First-principles data

* Be4Te3S in P-43m: PET-OMAD-S (machine-learned potential) Hill shear modulus 41.70 GPa, Young's modulus (Voigt–Reuss–Hill average) 102.6 GPa, highest Γ-point phonon frequency of the simulation cell 558.5 1/cm, mixing enthalpy with respect to F-43m BeTe and F-43m BeS 68.64 meV atom⁻¹, ν (Hill average) 0.230, longitudinal sound speed in the polycrystalline material 5.037 km/s
* cubic BAs in F-43m: PET-OMAD-S (machine-learned potential) Hill shear modulus 107.7 GPa, Young's modulus (Voigt–Reuss–Hill average) 254.8 GPa, elastic constant C11 243.3 GPa, elastic constant C12 79.04 GPa, elastic constant C44 129.2 GPa, highest Γ-point phonon frequency of the simulation cell 727.5 1/cm; vs experiment: shear modulus 128 GPa (zinc blende, single crystal, from measured elastic constants), Young's modulus 388 GPa (cubic, single crystal), C11 285 GPa (cubic, single crystal, 298 K), C12 76 GPa (single crystal, 295 K, picosecond interferometry), C44 173 GPa (single crystal, 295 K, picosecond interferometry)
* monoclinic Mg3BiSb (magnesium bismuth antimonide) in C2/m, #12: PBEsol Hill shear modulus 17.60 GPa, Young's modulus (Voigt–Reuss–Hill average) 46.38 GPa, highest Γ-point phonon frequency of the simulation cell 279.9 1/cm, mixing enthalpy with respect to P-3m1 Mg3Sb2 and P-3m1 Mg3Bi2 2.966 meV atom⁻¹, ν (Hill average) 0.318, longitudinal sound speed in the polycrystalline material 3.622 km/s
* rock-salt ScBi in Fm-3m: PET-OMAD-S (machine-learned potential) Hill shear modulus 35.04 GPa, Young's modulus (Voigt–Reuss–Hill average) 87.70 GPa, elastic constant C11 146.4 GPa, elastic constant C12 15.00 GPa, elastic constant C44 22.37 GPa, ν (Hill average) 0.251